DFT results

Calculations on a 2D sheet of YMoSe$_3$ (space group P3m1) (1-layer slab) with PBE+D3(BJ) yield a calculated VBM–CBM gap of 0.00 eV. In experiments on WSSe (P3m1), the optical gap is 1.84 eV (film, 1 layer, photoluminescence band centre). With r2SCAN+D3(BJ), we obtain for a sheet of WSSe (space group P3m1) (1 layer) a calculated VBM–CBM gap of 1.84 eV. Calculations on Al$_8$N$_2$As$_4$SbP (space group Fmm2) with LDA yield a calculated VBM–CBM gap of 0.37 eV. With RPBE, we obtain for LiInW$_2$O$_6$ (space group Fm$\bar{3}$m) a calculated VBM–CBM gap of 0.00 eV. Calculations on α-InI$_3$O$_9$ with PBE yield a calculated VBM–CBM gap of 3.40 eV. Calculations on CaGe$_2$Sn$_3$O$_6$ (space group Cm) with PBEsol yield a calculated VBM–CBM gap of 1.11 eV. With HSE06, we obtain for Cs$_3$GaCl$_6$ (space group Fm$\bar{3}$m) a calculated VBM–CBM gap of 5.28 eV. When PtS2 (P-3m1) is measured, the optical gap is 1.6 eV (nanostructure, 1 layer). Calculations on a 2D sheet of PtS$_2$ (space group P$\bar{3}$m1) (3-layer slab) with PBE+D3(BJ) yield a calculated VBM–CBM gap of 0.59 eV. Experiment gives bulk InSb (zincblende, F-43m) a band gap of 0.17 eV (300 K). Calculations on the (10-10) surface of wurtzite InSb (space group P63mc) (12.0 Å film) with PBEsol yield a calculated VBM–CBM gap of 0.56 eV. With RPBE, we obtain for the (001) surface of SnF2 (space group P41212) (6.4 Å film) a calculated VBM–CBM gap of 2.91 eV. Calculations on NbSbO$_5$ (space group Cmc2$_1$) with HSE06@PBE yield a calculated VBM–CBM gap of 4.23 eV. With HSE06, we obtain for Cd$_2$Ti$_3$O$_8$ (space group R$\bar{3}$m) a calculated VBM–CBM gap of 3.33 eV. With HSE06@PBE, we obtain for SnSiO4 (space group P21) a calculated VBM–CBM gap of 4.28 eV. With r²SCAN, we obtain for InScZnO$_4$ (space group R3m) a calculated VBM–CBM gap of 2.35 eV. Calculations on a (010) slab of Bi$_3$SbS$_2$Te$_4$ (space group Cm) (t$_{film}$ = 8.5 Å) with LDA yield a calculated VBM–CBM gap of 0.37 eV. With HSE06@PBE, we obtain for a 2D sheet of ordered In$_{0.5}$Ga$_{0.5}$S (space group R3m) (3-layer slab) a calculated VBM–CBM gap of 1.92 eV. Calculations on GeZrO4 (space group Cmmm) with HSE06@PBE yield a calculated VBM–CBM gap of 3.21 eV. Calculations on a (110) slab of SnP (space group I4mm) (t$_{film}$ = 13.5 Å) with WC yield a calculated VBM–CBM gap of 0.00 eV. Calculations on a 2D sheet of ordered WSe$_{0.5}$Te$_{1.5}$ (space group C2/m) (2-layer slab) with HSE06@PBE yield a calculated VBM–CBM gap of 1.44 eV. Calculations on a (110) film of ZnSe (about 12 Å thick) with HSE06 yield a calculated VBM–CBM gap of 2.69 eV. With HSE06+D3(BJ), we obtain for Ga$_2$AlInO$_6$ (space group R3) a calculated VBM–CBM gap of 4.15 eV. In the lab, bulk AlAs (F-43m) shows a band gap of 2.2 eV (298 K). With HSE06, we obtain for a (110) slab of zincblende AlAs (space group F$\bar{4}$3m) (t$_{film}$ = 14.1 Å) a calculated VBM–CBM gap of 1.48 eV. With PBE+D3(BJ), we obtain for ordered In$_{0.5}$Ga$_{0.5}$Se (space group P3m1) a calculated VBM–CBM gap of 0.33 eV. Calculations on Sr$_4$Sb$_4$Bi$_3$P (space group I4mm) with PBEsol yield a calculated VBM–CBM gap of 0.00 eV.